Calculated properties

formula	space group	experiment	theory	c44 [GPa]	VRH Poisson's ratio	empirically predicted hardness HV [GPa]	isotropic aggregate VP [km s⁻¹]	isotropic aggregate VS [km s⁻¹]	Debye temperature ΘD from the average sound velocity [K]
trigonal Sn3Ge4Si5	P3m1, trigonal	-	GFN1-xTB (tight binding)	21.21	0.306	4.284	4.862	2.568	291.1
2H-InAs	-	InAs (F-43m): Poisson's ratio = 0.282 (isotropic average of measured elastic constants), longitudinal speed of sound = 4.2 km/s, transverse speed of sound = 2.35 km/s, Debye temperature = 248 K; InAs (sphalerite, F-43m): Knoop hardness = 384 kgf/mm², or 3.77 GPa	GFN1-xTB (tight binding)	11.19	0.378	2.126	3.580	1.585	175.1